Calculated properties

We ran DFT-PBEsol on a neutral Sc vacancy in rock-salt ScN (space group Fm-3m) (32-atom cell) (remark: doubtful: a missing or small moment may come from starting with too little spin, or none) and found that its density of states within about 0.4 eV of the Fermi level is 0.261 states/eV per atom. We ran DFT-r2SCAN on tin replacing antimony in orthorhombic In4N2PSb (space group Amm2, No. 38) (site fraction 1/4) and found that its substitution energy is 0.0 eV. When tetragonal Ga2Hf2W (space group P4/mbm, No. 127) is calculated with DFT (LDA) (remark: doubtful: it includes the strain energy of another functional's geometry), the formation energy is -0.4 eV/atom. We ran r2SCAN+SOC on the (11-20) surface plane of hexagonal AlGaN2Sc4 (space group P-6m2, No. 187) (6.4 Å thick) (remark: doubtful) and found that its density of states within about 0.2 eV of the Fermi level is 0.680 states/eV per atom. We ran DFT-PBEsol on the (001) surface of Ti2NbSi6 (space group C222) (6.6 Å film) and found that its density of states within about 0.2 eV of the Fermi level is 0.972 states/eV per atom. When a neutral vacancy on the lanthanum sublattice in hexagonal Ge3LaTi (space group P6_3/mmc, No. 194) (simulation box of 30 atoms) is calculated with optB88-vdW, the density of states within about 0.4 eV of the Fermi level is 0.453 states/eV per atom. When molybdenum replacing iridium in L12 Ir3Ti (space group Pm-3m, No. 221) (site fraction 1/24) is calculated with PBEsol+SOC, the density of states within about 0.4 eV of the Fermi level is 0.744 states/eV per atom. When the (11-20) surface plane of trigonal AuNi2Sn2 (space group P3m1, No. 156) (6.4 Å thick) is calculated with DFT-r2SCAN, the mean distance to the nearest neighbour is 2.560 Å, the distance between the film's outermost nuclei is 4.548 Å and the shortest distance between two atoms is 2.486 Å. When orthorhombic AgF5MgZn (space group Cmc2_1, No. 36) is calculated with PET-MAD-S 1.6 (machine-learned potential), the formation energy is -2.7 eV/atom. We ran r2SCAN+rVV10 on the (100) surface plane of orthorhombic CaNi2O5 (space group Pmmn, No. 59) (3.6 Å thick) (remark: doubtful: it includes the strain energy of another functional's geometry) and found that its surface energy is 0.7 J/m2. We ran r2SCAN+rVV10 on a 2D sheet of trigonal chromium selenide bromide (CrSeBr) (space group P3m1, No. 156) (N = 2 layers) and found that its largest spin moment on one atom is 3.082 μB and its orbital moment of the most magnetic element is 0.005 μB. When tetragonal Cu2GeMnS4 (space group I-42m, No. 121) is calculated with r2SCAN+rVV10, the largest spin moment on one atom is 4.312 μB. Experimentally, Cu2GeMnS4 (Pmn21) has an ordered moment of 4.3 μB (for Mn, neutron diffraction). When aluminum replacing zinc (site 2 of 2) in rhombohedral HgMgTe4Zn2 (space group R3m, No. 160) (site fraction 1/8) is calculated with MS-PBEl (remark: doubtful), the theoretical widest gap near the Fermi level is 0.529 eV. When the (100) surface plane of tetragonal Br5PRb2 (space group I4mm, No. 107) (15.4 Å thick) is calculated with mBEEF, the electron affinity is 3.4 eV. We ran DFT-r2SCAN on tetragonal BaCaZn (space group P4/mmm, No. 123) and found that its density of states within about 0.4 eV of the Fermi level is 0.850 states/eV per atom. When the (001) surface plane of orthorhombic Ge3Zr (space group Cmcm, No. 63) (5.7 Å thick) is calculated with DFT-r2SCAN, the work function is 4.5 eV. When orthorhombic BrClH6K4Pd2 (space group Imm2, No. 44) is calculated with DFT-HSE06, the energy of mixing from K2PdH3Cl and K2PdH3Br in the Amm2 structure is 0.952 meV/atom. We ran SG4 on Te substituting for P in TiPt5P (space group P4/mmm) (1 in 4) and found that its density of states within about 0.4 eV of the Fermi level is 0.682 states/eV per atom. We ran GW (G0W0@r2SCAN) on Se substituting for S (site 1 of 3) in Cu2GeS3 (space group Fdd2) (1 in 12) and found that its theoretical widest gap near the Fermi level is 0.418 eV and its theoretical gap between filled and empty levels is 0.418 eV. When undoped Cu2GeS3 (Cc) is measured, the band gap is 1.59 eV (exciton photoluminescence). When orthorhombic CTa2Zr (space group Cmmm, No. 65) is calculated with DFT-r2SCAN, the volume is 16 Å³/atom. When a (0001) surface slab of Cr3N2 (ca. 7 Å thick) is calculated with BLYP, the density of states within about 0.2 eV of the Fermi level is 0.972 states/eV per atom. When cadmium replacing indium (site 1 of 2) in tetragonal AuIn3Mg12 (space group P4/mmm, No. 123) (site fraction 1/6) is calculated with DFT-HSE06, the substitution energy is 0.2 eV. When trigonal Ge2K2O7Sr2 (space group P-3, No. 147) is calculated with DFT-HSE06, the volume is 19 Å³/atom. When monoclinic Br4Cl2ReTl2 (space group C2/m, No. 12) is calculated with DFT-r2SCAN (remark: not the ground state), the volume is 30 Å³/atom.